DFT results

r2SCAN0 gives fcc Ca (space group Fm3̄m) an aggregate shear modulus of 11.6 GPa, a polycrystalline Young's modulus E of 28.6 GPa, a Poisson coefficient ν in the isotropic approximation of 0.227, a C11 of 24.2 GPa, a C12 of 14.0 GPa and a C13 of 14.0 GPa. Measurements on it find a shear modulus of 7.4 GPa (fcc), a Young's modulus of 21 GPa (fcc), a Poisson's ratio of 0.305, a C11 of 27 GPa and a C12 of 18.2 GPa. DFT (r2SCAN) gives half-Heusler ZrNiSn (space group F-43m) an aggregate shear modulus of 80.7 GPa, a polycrystalline Young's modulus E of 201 GPa, a C11 of 256 GPa, a C12 of 68.9 GPa, a C13 of 68.9 GPa and a C33 of 256 GPa. Measurements on it find a shear modulus of 75.1 GPa (half-Heusler, isotropic polycrystal, printed as c44, RUS) and a Young's modulus of 187.7 GPa (half-Heusler, polycrystal, hot-pressed, RUS). r2SCAN0 predicts that hexagonal CrH (space group P63/mmc) has an aggregate shear modulus of 67.6 GPa, a polycrystalline Young's modulus E of 162 GPa, a Poisson coefficient ν in the isotropic approximation of 0.201, a C11 of 202 GPa, a C12 of 52.2 GPa and a C13 of 38.5 GPa. revPBE+D3 predicts that GdFeO3-type YTiO₃ has an aggregate shear modulus of 81.7 GPa, a polycrystalline Young's modulus E of 214 GPa, a Poisson coefficient ν in the isotropic approximation of 0.311, a C11 of 320 GPa, a C12 of 142 GPa and a C13 of 158 GPa. RPBE gives rock-salt CaO (space group Fm-3m) an aggregate shear modulus of 67.9 GPa, a polycrystalline Young's modulus E of 165 GPa, a Poisson coefficient ν in the isotropic approximation of 0.211, a C11 of 175 GPa, a C12 of 54.8 GPa and a C13 of 54.8 GPa. When it is measured, the shear modulus is 81.2 GPa (lime, 298 K), the Young's modulus is 181 GPa (polycrystal, 273 K), the Poisson's ratio is 0.218 (rock salt, single crystal, 298 K, Hill average from single-crystal constants, ultrasonic pulse), the C11 is 226.2 GPa (B1, single crystal, 295 K) and the C12 is 59 GPa (NaCl type, single crystal, 298 K). r2SCAN0 predicts that zircon-type HoPO₄ has an aggregate shear modulus of 73.2 GPa, a polycrystalline Young's modulus E of 191 GPa, a Poisson coefficient ν in the isotropic approximation of 0.308, a C11 of 313 GPa, a C12 of 33.4 GPa and a C13 of 108 GPa. Experimentally, it has a Young's modulus of 170 GPa (polycrystal, 98% dense) and a Poisson's ratio of 0.299 (polycrystal, 98% dense). revTPSS gives CeCu₂Si₂ (space group I4/mmm) an aggregate shear modulus of 83.5 GPa, a polycrystalline Young's modulus E of 207 GPa, a Poisson coefficient ν in the isotropic approximation of 0.238, a C11 of 237 GPa, a C12 of 58.7 GPa and a C13 of 95.8 GPa. hybrid DFT (HSE06) predicts that LaRu4Sb12 (space group Im-3) has an aggregate shear modulus of 58.8 GPa, a polycrystalline Young's modulus E of 150 GPa, a Poisson coefficient ν in the isotropic approximation of 0.275, a C11 of 222 GPa, a C12 of 55.8 GPa and a C13 of 55.8 GPa. Experiment gives LaRu4Sb12 (Im-3) a C11 of 167.6 GPa (single crystal, 77 K, ultrasound). LAK predicts that zinc-blende AlP (space group F-43m) has an aggregate shear modulus of 56.6 GPa, a polycrystalline Young's modulus E of 140 GPa, a Poisson coefficient ν in the isotropic approximation of 0.241, a C11 of 143 GPa, a C12 of 64.2 GPa and a C13 of 64.2 GPa. BEEF-vdW gives Bi₂ZnB₂O₇ (space group Pba2) an aggregate shear modulus of 44.7 GPa, a polycrystalline Young's modulus E of 115 GPa, a Poisson coefficient ν in the isotropic approximation of 0.281, a C11 of 152 GPa, a C12 of 53.0 GPa and a C13 of 57.3 GPa. AM05 predicts that cubic Na₂S has an aggregate shear modulus of 18.0 GPa, a polycrystalline Young's modulus E of 44.3 GPa, a Poisson coefficient ν in the isotropic approximation of 0.231, a C11 of 53.4 GPa, a C12 of 14.6 GPa and a C13 of 14.6 GPa. In experiments on Na2S (Fm-3m), the C11 is 81.4 GPa (antifluorite) and the C12 is 33.4 GPa (antifluorite). vdW-DF2 gives orthorhombic YAlO₃ an aggregate shear modulus of 108 GPa, a polycrystalline Young's modulus E of 269 GPa, a Poisson coefficient ν in the isotropic approximation of 0.250, a C11 of 284 GPa, a C12 of 124 GPa and a C13 of 100 GPa. r2SCAN+D4 predicts that CeCoIn₅ (space group P4/mmm) has an aggregate shear modulus of 42.5 GPa, a polycrystalline Young's modulus E of 105 GPa, a Poisson coefficient ν in the isotropic approximation of 0.242, a C11 of 124 GPa, a C12 of 28.2 GPa and a C13 of 44.3 GPa. BEEF-vdW gives K2Ca(CO3)2 (space group R-3m) an aggregate shear modulus of 21.6 GPa, a polycrystalline Young's modulus E of 55.6 GPa, a Poisson coefficient ν in the isotropic approximation of 0.287, a C11 of 110 GPa, a C12 of 33.4 GPa and a C13 of 23.8 GPa. vdW-DF2 gives inverse spinel MgIn₂S₄ (space group Imma) an aggregate shear modulus of 23.8 GPa, a polycrystalline Young's modulus E of 62.6 GPa and a Poisson coefficient ν in the isotropic approximation of 0.314. optB88-vdW predicts that KF (space group Fm3̄m) has an aggregate shear modulus of 18.7 GPa, a polycrystalline Young's modulus E of 47.7 GPa, a Poisson coefficient ν in the isotropic approximation of 0.274, a C11 of 79.6 GPa, a C12 of 13.1 GPa and a C13 of 13.1 GPa. As measured, it has a shear modulus of 16 GPa, a Young's modulus of 41 GPa, a Poisson's ratio of 0.28, a C11 of 65.6 GPa (NaCl type, single crystal, 298 K) and a C12 of 14.6 GPa (NaCl type, single crystal, 298 K). MS2 gives Cs2W3O9(TeO3) (space group P63) an aggregate shear modulus of 27.9 GPa, a polycrystalline Young's modulus E of 71.3 GPa, a Poisson coefficient ν in the isotropic approximation of 0.277, a C11 of 158 GPa, a C12 of 63.7 GPa and a C13 of 26.7 GPa. LAK gives RbCaF3 (space group Pm-3m) an aggregate shear modulus of 30.6 GPa, a polycrystalline Young's modulus E of 78.4 GPa, a Poisson coefficient ν in the isotropic approximation of 0.281, a C11 of 132 GPa, a C12 of 23.7 GPa and a C13 of 23.7 GPa. In experiments on RbCaF3 (Pm-3m), the shear modulus is 27.28 GPa (perovskite, 298 K, Hill average of measured single-crystal constants, ultrasonic pulse) and the Poisson's ratio is 0.27 (perovskite, 298 K, Hill average of measured single-crystal constants, ultrasonic pulse). PBE+D3 gives β-GaS (space group P6₃/mmc) an aggregate shear modulus of 21.4 GPa, a polycrystalline Young's modulus E of 53.2 GPa, a Poisson coefficient ν in the isotropic approximation of 0.243, a C11 of 111 GPa, a C12 of 28.3 GPa and a C13 of 9.7 GPa. In experiments on it, the C11 is 157 GPa (β, single crystal, Brillouin scattering), the C12 is 33 GPa and the C13 is 15 GPa (β, single crystal, Brillouin scattering). B3LYP gives Eu (space group Im3̄m) an aggregate shear modulus of 8.06 GPa, a polycrystalline Young's modulus E of 19.8 GPa and a Poisson coefficient ν in the isotropic approximation of 0.226. In the lab, Eu (bcc, Im-3m) shows a shear modulus of 7.9 GPa (300 K), a Young's modulus of 18.2 GPa and a Poisson's ratio of 0.152. PBE+D3 gives Ca₃Al₂Si₃O₁₂ (space group Ia3̄d) an aggregate shear modulus of 102 GPa, a polycrystalline Young's modulus E of 251 GPa, a Poisson coefficient ν in the isotropic approximation of 0.239, a C11 of 305 GPa, a C12 of 88.1 GPa and a C13 of 88.1 GPa. Experimentally, it has a shear modulus of 107 GPa (cubic garnet, single crystal, resonant ultrasound spectroscopy), a Poisson's ratio of 0.24 (grossular, isotropic mean value for mineral), a C11 of 318.9 GPa (grossular garnet, single crystal, 300 K) and a C12 of 91.2 GPa (grossular, garnet, single crystal, 298 K, 99 mol% grossular). revTPSS gives 1T-VSe₂ (space group P3̄m1) an aggregate shear modulus of 22.8 GPa, a polycrystalline Young's modulus E of 53.9 GPa, a Poisson coefficient ν in the isotropic approximation of 0.180, a C11 of 118 GPa, a C12 of 14.5 GPa and a C13 of 11.5 GPa. MS2 predicts that chalcopyrite ZnGeP₂ has an aggregate shear modulus of 55.1 GPa, a polycrystalline Young's modulus E of 137 GPa, a Poisson coefficient ν in the isotropic approximation of 0.242, a C11 of 139 GPa, a C12 of 61.9 GPa and a C13 of 63.7 GPa. r2SCAN+D3 predicts that Y₃Ga₅O₁₂ (space group Ia3̄d) has an aggregate shear modulus of 91.0 GPa, a polycrystalline Young's modulus E of 234 GPa, a Poisson coefficient ν in the isotropic approximation of 0.283, a C11 of 294 GPa, a C12 of 122 GPa and a C13 of 122 GPa. Experimentally, it has a shear modulus of 92 GPa (garnet, single crystal, average from measured elastic constants, Brillouin scattering), a Young's modulus of 235 GPa (garnet, single crystal, average from measured elastic constants, Brillouin scattering), a Poisson's ratio of 0.28 (garnet, single crystal, average from measured elastic constants, Brillouin scattering), a C11 of 290 GPa (garnet) and a C12 of 117 GPa (garnet). optB86b-vdW gives Cr₂GaC (space group P6₃/mmc) an aggregate shear modulus of 120 GPa, a polycrystalline Young's modulus E of 294 GPa, a Poisson coefficient ν in the isotropic approximation of 0.225, a C11 of 322 GPa, a C12 of 80.7 GPa and a C13 of 119 GPa. vdW-DF-cx gives Ni3Si (space group Pm-3m) an aggregate shear modulus of 113 GPa, a polycrystalline Young's modulus E of 290 GPa, a Poisson coefficient ν in the isotropic approximation of 0.289, a C11 of 335 GPa, a C12 of 177 GPa and a C13 of 177 GPa. In experiments on Ni3Si (Pm-3m), the Young's modulus is 139.3 GPa. LAK gives Y-124 (Ba₂YCu₄O₈) an aggregate shear modulus of 46.8 GPa, a polycrystalline Young's modulus E of 123 GPa, a Poisson coefficient ν in the isotropic approximation of 0.315, a C11 of 267 GPa, a C12 of 74.8 GPa and a C13 of 107 GPa. DFT-PBEsol predicts that 3C-SiC has an aggregate shear modulus of 187 GPa, a polycrystalline Young's modulus E of 437 GPa, a Poisson coefficient ν in the isotropic approximation of 0.171, a C11 of 390 GPa, a C12 of 138 GPa and a C13 of 138 GPa. Measurements on it find a shear modulus of 168 GPa (β, single crystal, unrelaxed, resolved on {111}<110> slip system, from measured elastic constants), a Young's modulus of 420 GPa (β), a Poisson's ratio of 0.16 (β, cubic, polycrystal, CVD material), a C11 of 395 GPa (3C, single crystal) and a C12 of 142 GPa (β, single crystal, 298 K). r2SCAN+rVV10 predicts that Zr₂SnC MAX phase (space group P6₃/mmc) has an aggregate shear modulus of 88.8 GPa, a polycrystalline Young's modulus E of 220 GPa, a Poisson coefficient ν in the isotropic approximation of 0.239, a C11 of 245 GPa, a C12 of 69.4 GPa and a C13 of 96.1 GPa. In the lab, it shows a Young's modulus of 178 GPa (211 MAX phase). DFT-PBE predicts that crednerite CuMnO₂ has an aggregate shear modulus of 39.3 GPa, a polycrystalline Young's modulus E of 105 GPa, a Poisson coefficient ν in the isotropic approximation of 0.331, a C11 of 92.1 GPa, a C12 of 49.5 GPa and a C13 of 67.8 GPa. DFT (r2SCAN) predicts that sylvanite (AgAuTe₄) has an aggregate shear modulus of 18.3 GPa, a polycrystalline Young's modulus E of 45.8 GPa, a Poisson coefficient ν in the isotropic approximation of 0.254, a C11 of 59.1 GPa, a C12 of 22.5 GPa and a C13 of 22.2 GPa. PBE+D3 predicts that zircon-type DyVO₄ has an aggregate shear modulus of 50.7 GPa, a polycrystalline Young's modulus E of 136 GPa, a Poisson coefficient ν in the isotropic approximation of 0.336, a C11 of 252 GPa, a C12 of 48.7 GPa and a C13 of 85.8 GPa. Experiment gives DyVO4 (I41/amd) a C11 of 242 GPa and a C12 of 50 GPa (tetragonal I4_1/amd, 298 K, Brillouin scattering).